DFT results

Within PET-MAD-S 1.6 (machine-learned potential), trigonal BaSi2 is found to have a volume of 25.4 Å³ per atom. Experiment gives it a volume of 25.20 Å³/atom (diffraction).

WS2 (P6_3/mmc) (-1.2% equibiaxial strain in (0001)) was studied in GFN1-xTB (tight binding), where its volume equals 16.7 Å³ per atom. Measurements on unstrained WS2 (P63/mmc) find a volume of 17.68 Å³/atom (diffraction).

Within MACE-MPA-0 (machine-learned potential), AuCu3-type ScGa3 is found to have a volume of 17.6 Å³ per atom. Experimentally, it has a volume of 17.17 Å³/atom (diffraction).

Sr2ZrNbO6 (I4/m) (-2.4% equibiaxial strain in (100)) was studied in LDA, where its volume equals 12.7 Å³ per atom.

Within r²SCAN, LiSbS2 (P4/mmm) is found to have a volume of 19.9 Å³ per atom.

Within r²SCAN, Ru3Rh (Pm-3m) is found to have a volume of 13.6 Å³ per atom.

Within PET-OMAD-S (machine-learned potential), SnPSe3 (P21/c) is found to have a volume of 24.4 Å³ per atom. As measured, SnPSe3 (P21/c) has a volume of 25.23 Å³/atom (diffraction).

Ni2In3 (P-3m1) was studied in PET-OMat-S (machine-learned potential), where its volume equals 18.2 Å³ per atom. Experimentally, it has a volume of 17.65 Å³/atom (diffraction).

NbSiC2 (P3m1) was studied in PBE, where its volume equals 12.4 Å³ per atom.

Within WC, GaInO3 (R3c) is found to have a volume of 11.2 Å³ per atom. In the lab, GaInO3 (P63/mmc) shows a volume of 11.42 Å³/atom (diffraction).

Within PET-MAD-S 1.6 (machine-learned potential), In2GaSc3N6 (Cm) is found to have a volume of 14.1 Å³ per atom.

In8P5As3 (Pm) was studied in LDA, where its volume equals 25.9 Å³ per atom.

Within MACE-MPA-0+D3(BJ) (machine-learned potential), wurtzite InSb (-1.6% equibiaxial strain in (0001)) is found to have a volume of 34.0 Å³ per atom. When unstrained InSb (F-43m) is measured, the volume is 34.12 Å³/atom (diffraction).

Within PBE, BiGaN2 (P3m1) is found to have a volume of 16.5 Å³ per atom.

Within PET-OMAD-S (machine-learned potential), rock-salt PbTe (Fm-3m) is found to have a volume of 33.4 Å³ per atom. In experiments on it, the volume is 33.73 Å³/atom (diffraction).

InAl2As3 (P3m1) (under uniaxial strain of +2.4% in the [0001] direction) was studied in SevenNet-l3i5 (machine-learned potential), where its volume equals 25.9 Å³ per atom.